First-principles data

Within HSE06, tetragonal Sr2Pd3ZnGe4 [P-4m2] (+1% [001] uniaxial strain) is found to have a density of states within about 0.2 eV of the Fermi level of 0.371 states/eV per atom, an energy relative to the unstrained cell of 0.551 meV/atom and a uniaxial stress, positive in tension of 0.655 GPa.
Within rVV10, tetragonal Pt3Mn4Cu [I4/mmm] (at p = 15 GPa) (remark: doubtful) is found to have a magnetic moment of 1.2 μB/atom.
Al3SiCP2N [Pm] (Pm order with 62% unlike pairs) was studied in HSE06, where its lattice constant a equals 5.688 Å, its lattice constant b equals 3.376 Å, its lattice constant c equals 6.067 Å, its density equals 2.808 g/cm³ and its mean distance to the nearest neighbour equals 2.011 Å.
orthorhombic Ca8Zn6CdIn [Cmmm] was studied in r2SCAN, where its volume equals 25 Å³/atom.
trigonal CdPtF6 [P-31c] was studied in HSE06, where its electron effective mass equals 1.41 m_e.
ScPtAu2 [P4/mmm] (on the lattice of ScPtPd2) was studied in AM05, where its density of states within about 0.2 eV of the Fermi level equals 0.807 states/eV per atom and its mean Fermi velocity equals 2.949 10⁵ m/s.
Within optB88-vdW, cubic RuAg [Pm-3m] is found to have a volume of 16 Å³/atom.
Within PBEsol, Hf6CN5 [C2/m] (-1.6% uniaxial strain along [010]) is found to have a lattice constant a of 13.94 Å, a lattice constant b of 3.138 Å, a lattice constant c of 6.421 Å, a density of 14.01 g/cm³, a mean distance to the nearest neighbour of 2.234 Å and a shortest distance from Hf to its first shell of neighbours of 2.228 Å.
SrHfTeO6 [P312] was studied in HSE06, where its volume equals 15 Å³/atom.
Within r2SCAN, tetragonal VAu5As [P4/mmm] (remark: not the ground state) is found to have a volume of 19 Å³/atom.
trigonal ordered WReS2.5Te1.5 [P3m1] (-2% biaxial strain parallel to (0001)) was studied in rev-vdW-DF2, where its volume equals 19 Å³/atom.
Within r2SCAN, trigonal SrRuFeO6 [P312] is found to have a lattice constant a of 5.011 Å, a lattice constant c of 5.424 Å, a density of 4.794 g/cm³ and a mean distance to the nearest neighbour of 1.934 Å.
Within MVS, tetragonal strontium indium sulfide [I422] is found to have a hole mass (harmonic mean over directions) of 0.932 m_e.
Within r2SCAN, orthorhombic ordered In0.4Al0.6As0.8Sb0.2 [Imm2] is found to have a bulk modulus of 64 GPa.
PuIr3B2 [P6/mmm] (+2.4% biaxial strain in the (0001) plane) was studied in HSE06, where its calculated band gap equals 0.0 eV.
Within PBEsol+DMFT, Ba2LaRuO6 [R-3] is found to have a largest lasting moment of a d shell in the paramagnet of 2.391 μB and a largest instantaneous moment of a d shell of 2.705 μB.
Within MS-PBEl, A15 V3Au (+0.75% biaxial strain parallel to (111)) is found to have a volume of 14 Å³/atom. When unstrained V3Au (Pm-3m) is measured, the volume is 15.57 Å³/atom (diffraction).
Fe5Ga [P-3m1] was studied in PBEsol, where its formation energy equals -0.1 eV/atom.
Ir2Ni2Cu2AlGa5 [I4mm] was studied in PET-OMAD-S (machine-learned potential), where its volume equals 13 Å³/atom.
Within HSE06, orthorhombic Bi3NbO7 [C2221] is found to have an electron effective mass of 0.61 m_e.
rhombohedral Ru2CoNi2Al3 [R3m] was studied in LDA (remark: doubtful: it includes the strain energy of another functional's geometry), where its formation energy equals -0.4 eV/atom.
Within r2SCAN+rVV10, tetragonal TaCo3Si5 [I-4m2] is found to have a formation energy of -0.4 eV/atom.
Within LDA, PtMoS4 [C2/m] is found to have a density of states within about 0.2 eV of the Fermi level of 0.522 states/eV per atom.
trigonal Lu6O6SeS2 [P-31m] was studied in r2SCAN, where its hole mass (harmonic mean over directions) equals 0.790 m_e, its shear modulus (Hill average) equals 74.32 GPa, its Young's modulus (Hill average) equals 188.0 GPa, its elastic constant C11 equals 224.1 GPa and its elastic constant C12 equals 95.64 GPa.
InAl3As2P2 [Pm] was studied in PBEsol, where its formation energy equals -0.4 eV/atom.
Ag2Te2Se [C2/m] (-4.5% biaxial strain in the (001) plane, other dimensions held) was studied in r2SCAN, where its mean distance to the nearest neighbour equals 2.692 Å, its shortest distance from Te to its first shell of neighbours equals 2.652 Å and its longest distance from Te to its first shell of neighbours equals 2.798 Å.
Within r2SCAN, tetragonal Hg4Cu3 [I4/mmm] is found to have a density of states within about 0.2 eV of the Fermi level of 0.289 states/eV per atom, an elastic constant C11 of 80.09 GPa, an elastic constant C12 of 82.22 GPa, an elastic constant C13 of 68.80 GPa, an elastic constant C33 of 68.77 GPa and an elastic constant C44 of -17.15 GPa.
Within HSE06, monoclinic ordered In0.25Al0.5Ga0.25As0.5Sb0.5 [Cm] is found to have a calculated band gap of 1.0 eV.
MgYCu2 [P63/mmc] was studied in MGGAC, where its density of states within about 0.2 eV of the Fermi level equals 0.715 states/eV per atom.
Within r2SCAN, monoclinic BaSn2O5 [C2/m] is found to have a formation energy of -2.2 eV/atom.
monoclinic Ni5CoCu4Bi2 [Cm] was studied in PBEsol, where its density of states within about 0.4 eV of the Fermi level equals 0.863 states/eV per atom, its spin polarisation near the Fermi level equals -35.29 % and its largest spin moment on one atom equals 1.673 μB.
Within HSE06+D3, ScHI2 [R3m] is found to have a volume of 24 Å³/atom.